With r2SCAN, we obtain for GaAl$_{2}$P$_{3}$ [P3m1, trigonal] an a-axis lattice constant of 3.865 Å, a c-axis length of 9.464 Å, a theoretical density of 2.938 g/cm³, a mean nearest-neighbour (NN) spacing of 2.365 Å, a minimum distance from Al to its nearest neighbors of 2.365 Å and a d$_{max}$ from Al to its first coordination shell of 2.371 Å.
With r2SCAN, we obtain for SrAgO$_{2}$ [P4/mmm, tetragonal] an a-axis lattice constant of 4.199 Å, a c-axis length of 3.360 Å, a theoretical density of 6.377 g/cm³ and a mean nearest-neighbour (NN) spacing of 2.247 Å.
With PBEsol, we obtain for Ti$_{3}$CuAl$_{2}$ [P4/mmm, tetragonal] an a-axis lattice constant of 2.788 Å, a c-axis length of 11.62 Å, a theoretical density of 4.800 g/cm³ and a mean nearest-neighbour (NN) spacing of 2.728 Å.
Calculations on Li$_{2}$Ga$_{2}$Se$_{3}$Te [C2, monoclinic] (-1% isotropic strain within the (010) plane) with r2SCAN yield an a-axis lattice constant of 12.36 Å, a lattice parameter b of 6.002 Å, a c-axis length of 6.002 Å, a theoretical density of 4.359 g/cm³, a mean nearest-neighbour (NN) spacing of 2.468 Å and a minimum distance from Li to its nearest neighbors of 2.533 Å.
Calculations on YAgS2 [P3m1] with PBEsol yield an a-axis lattice constant of 4.002 Å, a c-axis length of 6.428 Å, a theoretical density of 4.858 g/cm³ and a mean nearest-neighbour (NN) spacing of 2.529 Å.
Calculations on In$_{4}$GaP$_{4}$As [I$\bar{4}$m2, tetragonal] with HSE06 yield an a-axis lattice constant of 4.132 Å, a c-axis length of 29.40 Å, a theoretical density of 4.816 g/cm³, a mean nearest-neighbour (NN) spacing of 2.518 Å, a minimum distance from In to its nearest neighbors of 2.548 Å and a d$_{max}$ from In to its first coordination shell of 2.608 Å.
Calculations on silver telluride [P6$_{3}$/mmc, hexagonal] with r2SCAN yield an a-axis lattice constant of 4.574 Å, a c-axis length of 8.421 Å, a theoretical density of 7.473 g/cm³ and a mean nearest-neighbour (NN) spacing of 2.793 Å. When Ag2Te (hessite, P21/c) is measured, the density is 8.5 g/cm³.
Calculations on gallium oxide [R$\bar{3}$, rhombohedral] (9 GPa) with r2SCAN yield an a-axis lattice constant of 4.970 Å, a c-axis length of 13.54 Å, a theoretical density of 6.447 g/cm³, a mean nearest-neighbour (NN) spacing of 1.884 Å, a minimum distance from Ga to its nearest neighbors of 1.865 Å and a d$_{max}$ from Ga to its first coordination shell of 1.963 Å. Measurements on Ga2O3 (α (corundum type), R-3c) at ambient pressure find a density of 6.4762 g/cm³ (297 K, X-ray density).
Calculations on InAl$_{3}$Ga$_{3}$P$_{4}$Sb$_{3}$ [Cm, monoclinic] (-1.5% isotropic strain within the (001) plane) with HSE06 yield an a-axis lattice constant of 13.48 Å, a lattice parameter b of 4.038 Å, a c-axis length of 12.42 Å, a theoretical density of 4.414 g/cm³, a mean nearest-neighbour (NN) spacing of 2.433 Å and a minimum distance from Ga to its nearest neighbors of 2.358 Å.
Calculations on TaWMo$_{2}$Si$_{8}$ [Pmmm, orthorhombic] with r2SCAN yield an a-axis lattice constant of 3.212 Å, a lattice parameter b of 6.454 Å, a c-axis length of 7.901 Å, a theoretical density of 7.921 g/cm³ and a mean nearest-neighbour (NN) spacing of 2.609 Å.
Calculations on Ir4Ni [I4/m] with r2SCAN yield an a-axis lattice constant of 5.987 Å, a c-axis length of 3.781 Å, a theoretical density of 20.28 g/cm³, a mean nearest-neighbour (NN) spacing of 2.661 Å and an average distance d$_{avg}$ from Ir to the 12 nearest atoms of 2.677 Å.
Calculations on Nb$_{2}$Co$_{2}$NiAl [P2/m, monoclinic] with r2SCAN yield an a-axis lattice constant of 4.294 Å, a lattice parameter b of 2.730 Å, a c-axis length of 7.106 Å, a theoretical density of 8.145 g/cm³, a mean nearest-neighbour (NN) spacing of 2.482 Å and an average distance d$_{avg}$ from Nb to the 8 nearest atoms of 2.653 Å.
With r2SCAN, we obtain for Ti$_{2}$TaNbRu$_{4}$ [P4/mmm, tetragonal] an a-axis lattice constant of 4.399 Å, a c-axis length of 6.237 Å, a theoretical density of 10.64 g/cm³ and a mean nearest-neighbour (NN) spacing of 2.692 Å.
With r2SCAN, we obtain for Al$_{3}$P$_{2}$As [C222, orthorhombic] (3 GPa) an a-axis lattice constant of 5.479 Å, a lattice parameter b of 16.43 Å, a c-axis length of 5.479 Å, a theoretical density of 2.932 g/cm³, a mean nearest-neighbour (NN) spacing of 2.361 Å and a minimum distance from P to its nearest neighbors of 2.349 Å.
Calculations on distrontium cuprate [Immm, orthorhombic] (-2% isotropic strain within the (010) plane) with r2SCAN yield an a-axis lattice constant of 3.440 Å, a lattice parameter b of 3.982 Å, a c-axis length of 12.34 Å, a theoretical density of 5.637 g/cm³, a mean nearest-neighbour (NN) spacing of 2.100 Å and a minimum distance from Cu to its nearest neighbors of 1.904 Å. Experimentally, Sr2CuO3 (Immm) has a = 3.496 Å (X-ray powder diffraction, on the paper's own axes).
With HSE06+D3, we obtain for LaHBrI [R3m, rhombohedral] an a-axis lattice constant of 4.152 Å, a c-axis length of 22.73 Å, a theoretical density of 5.088 g/cm³, a mean nearest-neighbour (NN) spacing of 2.770 Å, a minimum distance from La to its nearest neighbors of 2.398 Å and a d$_{max}$ from La to its first coordination shell of 2.398 Å.
Calculations on Sr$_{2}$CaS$_{3}$ [P$\bar{3}$m1, trigonal] with r2SCAN yield an a-axis lattice constant of 4.191 Å, a c-axis length of 10.28 Å, a theoretical density of 3.309 g/cm³, a mean nearest-neighbour (NN) spacing of 2.948 Å and an average distance d$_{avg}$ from Sr to the 6 nearest atoms of 2.999 Å.
With r2SCAN, we obtain for Sr$_{2}$Ru$_{2}$NiIrAs$_{4}$ [C222, orthorhombic] (-3.6% isotropic strain within the (010) plane) an a-axis lattice constant of 5.509 Å, a lattice parameter b of 12.62 Å, a c-axis length of 5.515 Å, a theoretical density of 8.040 g/cm³, a mean nearest-neighbour (NN) spacing of 2.558 Å and a minimum distance from Ru to its nearest neighbors of 2.398 Å.
Calculations on C15 NaPt$_{2}$ [Fd$\bar{3}$m, cubic] with r2SCAN yield an a-axis lattice constant of 7.508 Å, a theoretical density of 12.97 g/cm³ and a mean nearest-neighbour (NN) spacing of 2.807 Å. When NaPt2 (Fd-3m) is measured, a = 7.48 Å (C15 Cu2Mg type).
With PBEsol, we obtain for La$_{2}$NiZn [Amm2, orthorhombic] (3 GPa) an a-axis lattice constant of 4.366 Å, a lattice parameter b of 3.849 Å, a c-axis length of 10.74 Å, a theoretical density of 7.392 g/cm³, a mean nearest-neighbour (NN) spacing of 2.725 Å and a minimum distance from Ni to its nearest neighbors of 2.523 Å.
Calculations on HfTiS4 [P-3m1] with r2SCAN+D3(BJ) yield an a-axis lattice constant of 3.523 Å, a c-axis length of 11.53 Å, a theoretical density of 4.749 g/cm³, a mean nearest-neighbour (NN) spacing of 2.479 Å, a minimum distance from Hf to its nearest neighbors of 2.513 Å and a d$_{max}$ from Hf to its first coordination shell of 2.513 Å.
With r2SCAN, we obtain for MgCd2O3 [P-3m1] (+0.75% biaxial strain in the (0001) plane) an a-axis lattice constant of 3.226 Å, a c-axis length of 7.979 Å, a theoretical density of 6.861 g/cm³, a mean nearest-neighbour (NN) spacing of 2.257 Å, a minimum distance from Mg to its nearest neighbors of 2.176 Å and a d$_{max}$ from Mg to its first coordination shell of 2.176 Å.
Calculations on LiO [P-62m] with r2SCAN yield an a-axis lattice constant of 5.303 Å, a c-axis length of 3.952 Å, a theoretical density of 2.374 g/cm³, a mean nearest-neighbour (NN) spacing of 1.765 Å, a minimum distance from Li to its nearest neighbors of 1.984 Å and a d$_{max}$ from Li to its first coordination shell of 2.099 Å. When LiO (hexagonal, P63/mmc) is measured, the density is 2.31 g/cm³ (298 K).
With r2SCAN, we obtain for Heusler Co$_{2}$MnGa [Fm$\bar{3}$m, cubic] (-2% isotropic strain within the (111) plane) an a-axis lattice constant of 5.620 Å, a theoretical density of 9.080 g/cm³, a mean nearest-neighbour (NN) spacing of 2.417 Å, a minimum distance from Ga to its nearest neighbors of 2.417 Å, a d$_{max}$ from Ga to its first coordination shell of 2.482 Å and a strain component in the direction normal to (111) of 0.987 %. As measured, unstrained Co2MnGa (L21, Fm-3m) has a = 5.77 Å (298 K).
With r2SCAN, we obtain for ilmenite-type calcium stannate an a-axis lattice constant of 5.502 Å, a c-axis length of 15.30 Å, a theoretical density of 5.136 g/cm³, a mean nearest-neighbour (NN) spacing of 2.102 Å, a minimum distance from O to its nearest neighbors of 2.055 Å and a d$_{max}$ from O to its first coordination shell of 2.458 Å. Experimentally, it has a = 5.487, c = 15.287 Å (diffraction). Experimentally, CaSnO3 (perovskite type, Pnma) has a density of 5.572 g/cm³ (X-ray cell volume).
Calculations on KHBr$_{2}$ [P6$_{3}$/mmc, hexagonal] with r2SCAN yield an a-axis lattice constant of 5.110 Å, a c-axis length of 12.87 Å, a theoretical density of 2.281 g/cm³, a mean nearest-neighbour (NN) spacing of 2.103 Å and a mean Br NN distance of 1.698 Å.
With r2SCAN, we obtain for ordered Ga$_{0.2}$Al$_{0.8}$Sb [I$\bar{4}$, tetragonal] an a-axis lattice constant of 9.754 Å, a c-axis length of 6.169 Å, a theoretical density of 4.450 g/cm³ and a mean nearest-neighbour (NN) spacing of 2.667 Å.
With HSE06, we obtain for SnSe2 [I-42d] (-4.5% uniaxial strain along [110]) an a-axis lattice constant of 6.064 Å, a c-axis length of 10.65 Å, a theoretical density of 4.694 g/cm³, a mean nearest-neighbour (NN) spacing of 2.540 Å, a minimum distance from Se to its nearest neighbors of 2.540 Å and a d$_{max}$ from Se to its first coordination shell of 2.541 Å. As measured, unstrained SnSe2 (trigonal, P-3m1) has a density of 6.01 g/cm³.
Calculations on tantalum digermanide [P6$_{2}$22, hexagonal] (10 GPa) with r2SCAN yield an a-axis lattice constant of 4.866 Å, a c-axis length of 6.660 Å, a theoretical density of 11.90 g/cm³, a mean nearest-neighbour (NN) spacing of 2.619 Å, a minimum distance from Ge to its nearest neighbors of 2.612 Å and a d$_{max}$ from Ge to its first coordination shell of 2.838 Å. As measured, TaGe2 (CrSi2 type, P6222) at ambient pressure has a density of 11.392 g/cm³ (X-ray density). As measured, TaGe2 (hexagonal, P6222) at ambient pressure has a = 4.95, c = 6.74 Å.
With r2SCAN, we obtain for LaRuGe$_{3}$ [I4mm, tetragonal] an a-axis lattice constant of 4.435 Å, a c-axis length of 10.14 Å, a theoretical density of 7.621 g/cm³ and a mean nearest-neighbour (NN) spacing of 2.569 Å.
Calculations on BaMgAu$_{2}$Al$_{2}$ [P$\bar{3}$m1, trigonal] with r2SCAN yield an a-axis lattice constant of 4.503 Å, a c-axis length of 7.921 Å, a theoretical density of 7.277 g/cm³ and a mean nearest-neighbour (NN) spacing of 2.831 Å.
With PBEsol, we obtain for Na$_{2}$Ga$_{2}$SeTe$_{3}$ [C2, monoclinic] an a-axis lattice constant of 11.97 Å, a lattice parameter b of 7.109 Å, a c-axis length of 6.973 Å, a theoretical density of 4.323 g/cm³, a mean nearest-neighbour (NN) spacing of 2.605 Å and a β angle of the conventional unit cell of 123.1 degrees.